Task: estimate the GGA-PBE result for InKSe2 in I-42d, no. 122.
Answer: calculated bandgap energy 1.4 eV
Experimentally, InKSe2 (C2/c) has a band gap of 2.71 eV (film, UV/visible spectroscopy).

Q: What does TPSS give for ZnMgO2 in R3m, no. 160 (+1.2% equibiaxial strain in (0001))?
A: The calculated bandgap energy is 1.7 eV.
Experimentally, Mg0.5Zn0.5O (alloy) has a band gap of 4.5 eV (film, metastable solid solution).

Task: estimate the r²SCAN result for MnRb2F6 in Fm-3m, no. 225 (-0.8% equibiaxial strain in (111)).
Answer: maximum local spin moment 2.786 Bohr magnetons

Task: estimate the LDA result for hcp Zn in P6_3/mmc, no. 194 (remark: doubtful).
Answer: average electron speed at the Fermi level 15.15 10⁵ m/s

Task: estimate the LDA result for SnSi3C4 in Amm2, no. 38 ([100] axis strained by +1.6%, remaining dimensions unchanged).
Answer: mh* (harmonic average over directions) 0.456 m0

Q: What does GGA-PBE give for Sn2CuAu in R3, no. 146 (-1% equibiaxial strain in (0001))?
A: The near-Fermi-level density of states (DOS, window half-width ≈ 0.4 eV) is 0.364 states/eV per atom, the strain energy Es is 2.103 meV atom⁻¹ and the direction-averaged in-plane stress σip (positive for tension) is -1.437 GPa.

Task: estimate the GGA-PBEsol result for Hf3Co3Ge2Si in P-6.
Answer: near-Fermi-level density of states (DOS, window half-width ≈ 0.2 eV) 0.656 states/eV per atom, spin polarisation near the Fermi level 1.15 % and maximum local spin moment 0.137 Bohr magnetons

Task: estimate the MEAM (force field) result for FePt3 in P4/mmm, no. 123 (+2.4% equibiaxial strain in (001)).
Answer: strain energy Es 9.951 meV atom⁻¹ and direction-averaged in-plane stress σip (positive for tension) 4.298 GPa

Task: estimate the WC result for WP in P6_3mc, no. 186.
Answer: near-Fermi-level density of states (DOS, window half-width ≈ 0.2 eV) 0.661 states/eV per atom and average electron speed at the Fermi level 4.406 10⁵ m/s

Q: What does GGA-PBE give for TaVSe5 in I4mm?
A: The magnetization M is 0.1 Bohr magnetons per atom.

Task: estimate the r²SCAN result for Al2Mn2SrO7 in C2/c, no. 15.
Answer: maximum local spin moment 3.710 Bohr magnetons

Q: What does r²SCAN give for C2GeSi5 in Cmm2, no. 35?
A: The atomic volume is 15 Å3/atom.

Q: What does HSE06@PBE give for Cs4As3Cl3 in Cm, no. 8 (-2% equibiaxial strain in (001))?
A: The calculated bandgap energy is 1.0 eV.

Task: estimate the PBE+U result for Fe5Li4Sb3O16 in P1, no. 1.
Answer: lattice parameter a 6.115 Å, lattice parameter b 6.132 Å and lattice constant c 9.815 Å

Q: What does LDA give for SnTiSe4 in P3m1, no. 156 (under uniaxial strain of +2.25% in the [0001] direction)?
A: The atomic volume is 23 Å3/atom.

Task: estimate the PBE+D3(BJ) result for Sb4Se3Te3 in P-1, no. 2 (remark: doubtful: it relaxed to a cell whose proportions differ from the given one's by over 8%).
Answer: modulus of rigidity (Hill average) 24.45 GPa, Hill-averaged Young's modulus 60.71 GPa, polycrystalline Poisson's ratio ν (Hill average) 0.241, polycrystalline longitudinal elastic wave velocity vl 3.361 km/s, aggregate shear-wave velocity VS 1.962 km/s and Debye characteristic temperature from elastic data 211.0 K